DFT results

[PBE+D3] monoclinic SnSi3O8 (P2): calculated bandgap = 3.59 eV
[DFT (PBEsol)] rutile VO2 (P42/mnm), (100) surface, 11.3 Å film: surface energy per unit area = 0.70 J m⁻²
[HSE06@PBE] tetragonal AgSrSF(100) surface (P4/nmm), thickness t = 4.0 Å: calculated bandgap = 2.27 eV
[DFT (PBE)] monoclinic Bi2Sb2Se3Te3(010) surface (Cm), thickness t = 6.3 Å: electron affinity (EA) = 4.59 eV
[HSE06@PBE] tetragonal GeSi2 (I-4m2): calculated bandgap = 1.07 eV
[rSCAN] triclinic GaScGeSiO7 (P1): hole eff. mass (directional harmonic avg.) = 2.976 m_e
[HSEsol] BiSb3Te6 (Cm), neutral Sb vacancy (site 1 of 3), 30-atom cell: calculated largest energy gap near the Fermi level = 0.427 eV, calculated gap between the highest occupied and lowest unoccupied levels = 0.000 eV; vs expt.: undoped BiSb3Te6 (alloy, R-3m): band gap 0.17 eV (FTIR absorption edge)
[PET-OMat-S (machine-learned potential)] hexagonal InP (P63/mmc): atomic volume = 21.6 A^3/atom; vs expt.: InP (F-43m): volume 25.41 Å³/atom (diffraction)
[DFT (PBE)] orthorhombic K2S3(100) surface (Cmc21), thickness t = 11.0 Å: ionisation energy = 4.70 eV
[HSE06@PBE] orthorhombic AuNa2KO2 (Pnnm): calculated smallest direct gap = 3.557 eV
[DFT (PBEsol)] rhombohedral TaSiC2(11-20) surface (R3m), thickness t = 9.6 Å: surface energy per unit area = 2.05 J m⁻²
[GFN1-xTB (tight binding)] Si3CGe2 (Cm), B substituting for C (site 1 of 2), 1 in 6: D(E) averaged from about 0.4 eV below to about 0.4 eV above EF = 0.114 states/eV per atom
[PBE0@PBE] monoclinic SnPb5O6 (Pm), 2D sheet, 2L: calculated bandgap = 3.15 eV
[DFT (PBE)] CuPt-type GaInAs2, neutral As vacancy defect (next to 1 Ga and 3 In), vs. pure elements, 28 atoms/cell (remark: doubtful: it includes the strain energy of another functional's geometry): ΔEf = 1.62 eV
[rigid-ion Morse (force field)] orthorhombic SnGeSi6O16 (Fmmm): atomic volume = 8.9 A^3/atom
[HSE06@PBE] ZrSiO4, (001) film, about 8 Å thick, with Se for the outermost O: electron affinity (EA) = 3.78 eV
[DFT (PBE)] Sc4Ir7Si6 (Im-3m): a = 8.065 Å
[HSE06@PBE] CuPt-ordered AlGaAs2(11-20) surface, thickness t = 4.0 Å: calculated bandgap = 2.38 eV
[rSCAN] tetragonal Mg2SeS (P4/mmm): atomic volume = 19.0 A^3/atom
[AM05] monoclinic Pb2Hf2Sr2As (Cc): atomic volume = 27.9 A^3/atom
[PET-MAD-S 1.6 (machine-learned potential)] orthorhombic Mg6SiSnGe (Imm2): E_f = -0.26 eV/atom
[PBE+D3(BJ)] SnPt4Se10 (C2/m), sheet, 1 layer: electron affinity (EA) = 4.39 eV
[r2SCAN meta-GGA] Janus PtSSe (P3m1) (remark: doubtful): D(E) averaged from about 0.2 eV below to about 0.2 eV above EF = 0.114 states/eV per atom
[r2SCAN meta-GGA] rhombohedral Co3Ta(0001) surface (R-3m), thickness t = 10.3 Å (remark: doubtful: it includes the strain energy of another functional's geometry): surface energy per unit area = 2.31 J m⁻²